First-principles data

Pt₃Zn₃Bi₂ (Pmm2, orthorhombic) by PBEsol => volumetric mass density 13.73 g cm⁻³, mean nearest-neighbour distance 2.625 angstrom, unit-cell edge length a 4.958 angstrom, unit cell dimension b 6.447 angstrom, c lattice constant 4.540 angstrom, Bi-site bond length averaged over the 12 nearest neighbours 2.990 angstrom
half-Heusler ScNiBi (F4̄3m, cubic), (001) biaxial strain, ε = -1.6% by PBE => volumetric mass density 8.695 g cm⁻³, mean nearest-neighbour distance 2.687 angstrom, shortest Bi–neighbor distance in the first coordination shell 2.687 angstrom, longest Bi–X distance (X = first-shell neighbor) 2.687 angstrom, out-of-plane strain ε⊥ for the (001) orientation 1.017 %
Ir4Ni2Ge3 (Amm2) by PBEsol => volumetric mass density 15.17 g cm⁻³, mean nearest-neighbour distance 2.482 angstrom, unit-cell edge length a 2.807 angstrom, unit cell dimension b 12.13 angstrom, c lattice constant 7.097 angstrom, mean radius of the first coordination shell around the iridium site 2.658 angstrom
α-InI₃O₉ by PBEsol => volumetric mass density 5.207 g cm⁻³, mean nearest-neighbour distance 1.855 angstrom, unit-cell edge length a 9.536 angstrom, In-site bond length averaged over the 6 nearest neighbours 2.155 angstrom [measured: a = 9.541, c = 5.266 Å (293 K, diffraction)]